formula & space group & system & measured & theory & remark & result \\
\hline
Y2C & R-3m & +3% uniaxial strain along [0001] & unstrained Y2C (anti-CdCl2 type, R-3m): a = 3.617, c = 17.96 Å & DFT (PBEsol) & - & lattice constant a 3.552 Å; lattice constant c 18.81 Å; density 4.600 g/cm³; mean distance to the nearest neighbour 2.453 Å; shortest distance from C to its first shell of neighbours 2.453 Å; longest distance from C to its first shell of neighbours 2.453 Å \\
ordered Sc0.5Al0.5N & P3m1 & -4.5% biaxial strain in the (0001) plane & - & DFT (PBE) & doubtful & mean electron effective mass 0.89 m_e \\
ScAgO2 & P63/mmc & - & ScAgO2 (R-3m): optical gap = 3.8 eV (powder, diffuse reflectance) & hybrid DFT (HSE06) & - & calculated band gap 3.63 eV \\
α-Mg & - & - & volume = 23.24 Å³/atom (diffraction) & EAM (force field) & - & volume 22.9 Å³/atom \\
LiAlSi & F-43m & +2% biaxial strain in the (110) plane & - & PBEsol+D3(BJ) & - & energy relative to the unstrained cell 6.612 meV/atom; mean in-plane stress, positive in tension 3.115 GPa \\
Zr2TiB6 & R-3m & - & - & PET-OMAD-S (machine-learned potential) & - & transverse speed of sound in a polycrystal 6.100 km/s; elastic Debye temperature 939.4 K \\
cubic NaO4Cl & F-43m & - & volume = 15.88 Å³/atom (diffraction) & DFT (PBE) & - & volume 17.1 Å³/atom \\
AlCo2Ag & P4/mmm & - & - & MACE-MPA-0 (machine-learned potential) & - & lowest optical phonon at the zone centre (negative if imaginary) 30.63 cm⁻¹ \\
sudburyite (PdSb) & - & - & volume = 20.10 Å³/atom (diffraction) & DFT (PBEsol) & - & volume 20.2 Å³/atom \\
ordered ZnS0.5Te0.5 & P3m1 & -3% biaxial strain in the (0001) plane & - & DFT (PBEsol) & doubtful: the gap is so narrow that the bands may be crossed or inverted & calculated smallest direct gap 0.095 eV \\
CdZn2O3 & I-4m2 & - & - & DFT (PBEsol) & without LO-TO splitting & highest zone-center phonon frequency 512 cm-1 \\
BN & P-6m2 & - & BN (cubic, F-43m): electron mobility = 200 cm²/(V s) (300 K), hole mobility = 500 cm²/(V s) (300 K, p-type, acceptor concentration 5e18 cm-3), hole mobility = 500 cm²/(V s) (300 K); BN (zincblende, F-43m): electron mobility = 200 cm²/(V s) (n-type, highest achieved, donor density 6e16 cm-3) & PBEsol on HSE06 bands with spin–orbit coupling & - & electron mobility at 300 K (mean over directions) 35.15 cm²/(V s); electron mobility at 300 K (in the basal plane) 50.63 cm²/(V s); electron mobility at 300 K (along c) 4.177 cm²/(V s); hole mobility at 300 K (mean over directions) 92.00 cm²/(V s); hole mobility at 300 K (in the basal plane) 133.7 cm²/(V s); hole mobility at 300 K (along c) 8.631 cm²/(V s) \\
InGa2P3 & I-4m2 & - & - & PET-OMAD-S (machine-learned potential) & - & volume 21.8 Å³/atom \\
CaRh2Si2 & I4/mmm & - & - & PET-OMAD-S (machine-learned potential) & without LO-TO splitting & highest zone-center phonon frequency 412 cm-1 \\
Ir2RhPt & I4/mmm & - & - & DFT (PBEsol) & - & density of states within about 0.2 eV of the Fermi level 1.255 states/eV per atom; mean Fermi velocity 4.509 10⁵ m/s; shear modulus (Hill average) 179.9 GPa; Young's modulus (Hill average) 458.6 GPa; elastic constant C11 535.2 GPa; elastic constant C12 235.5 GPa \\
L12 PtAu3 & - & - & - & PET-OMAD-S (machine-learned potential) & - & volume 16.4 Å³/atom \\
C15 LaAl2 & - & - & Debye temperature = 352 K (calorimetric, low-temperature heat capacity) & PET-OMAD-S (machine-learned potential) & - & longitudinal speed of sound in a polycrystal 4.575 km/s; transverse speed of sound in a polycrystal 2.525 km/s; elastic Debye temperature 301.1 K \\
NbRh3 & Pm-3m & - & - & DFT (PBEsol) & - & density of states within about 0.2 eV of the Fermi level 0.550 states/eV per atom; mean Fermi velocity 5.323 10⁵ m/s; shear modulus (Hill average) 167.3 GPa; Young's modulus (Hill average) 419.5 GPa; elastic constant C11 450.5 GPa; elastic constant C12 200.6 GPa \\
W2Ta & P-3m1 & - & - & DFT (PBEsol) & - & lowest optical phonon at the zone centre (negative if imaginary) 152.5 cm⁻¹; resistivity from phonons at 300 K (in the basal plane) 3.838 μΩ cm; resistivity from phonons at 300 K (along c) 3.895 μΩ cm; electron-phonon coupling constant λ 0.187; electrons' mean free path at 300 K 23.64 nm \\
TiCu2Pt & Fm-3m & - & - & PET-OMAD-S (machine-learned potential) & - & formation energy -0.37 eV/atom \\
AlB2-type YSi2 & - & - & - & rSCAN & doubtful & mean Fermi velocity 7.337 10⁵ m/s \\
wurtzite Si0.5Ge0.5 & - & -2.4% biaxial strain in the (0001) plane, other dimensions held & - & DFT (PBEsol) & - & energy relative to the unstrained cell 17.62 meV/atom; mean in-plane stress, positive in tension -5.725 GPa \\
L12 MgAg3 & Pm-3m & - & volume = 17.34 Å³/atom (diffraction) & PET-OMat-S (machine-learned potential) & - & volume 18.0 Å³/atom \\
InP & - & -1.2% uniaxial strain along [111] & unstrained InP (cubic (-43m), F-43m): band gap = 1.35 eV & GW (G0W0@PBE) & - & calculated band gap 1.14 eV \\
InN & - & at 10 GPa & InN (wurtzite, P63mc) at ambient pressure: bulk modulus = 144 GPa (X-ray diffraction) & DFT (PBEsol) & - & bulk modulus 180 GPa \\
ordered Ga0.5Al0.5N & R3m & +1% uniaxial strain along [1-100], other dimensions held & - & DFT (PBEsol) & - & energy relative to the unstrained cell 1.170 meV/atom; uniaxial stress, positive in tension 3.768 GPa \\
3C-SiC & F-43m & -2.4% biaxial strain in the (001) plane & unstrained SiC (3C, F-43m): hole mass = 0.45 m_e & DFT (PBEsol) & doubtful & hole mass (harmonic mean over directions) 0.501 m_e \\
CoAs & P63/mmc & - & - & DFT (PBEsol) & - & density of states within about 0.2 eV of the Fermi level 0.616 states/eV per atom; mean Fermi velocity 4.775 10⁵ m/s; Drude plasma energy (mean over directions) 5.742 eV; Drude plasma energy (in the basal plane) 6.001 eV; Drude plasma energy (along c) 5.185 eV; resistivity times mean free path, ρλ (mean over directions) 8.157 10⁻¹⁶ Ω m² \\
TiVC2 & P-4m2 & on the lattice of TiSiC2 & - & DFT (PBEsol) & - & density of states within about 0.2 eV of the Fermi level 0.469 states/eV per atom; mean Fermi velocity 3.907 10⁵ m/s \\
KF & Fm-3m & - & band gap = 10.8 eV & PBE0 & - & calculated band gap 9.14 eV \\
B2 AuLu & Pm-3m & - & - & DFT (PBEsol) & - & phonon-limited resistivity at 300 K 18.6 μΩ cm \\
BaCd2P2 & P-3m1 & - & - & PET-OMat-S (machine-learned potential) & - & mean lattice thermal conductivity at 300 K 3.612 W/(m K); lattice thermal conductivity across the c axis at 300 K 3.812 W/(m K); lattice thermal conductivity along the c axis at 300 K 3.212 W/(m K); mean lattice thermal conductivity at 300 K with a single isotope of each element 3.710 W/(m K) \\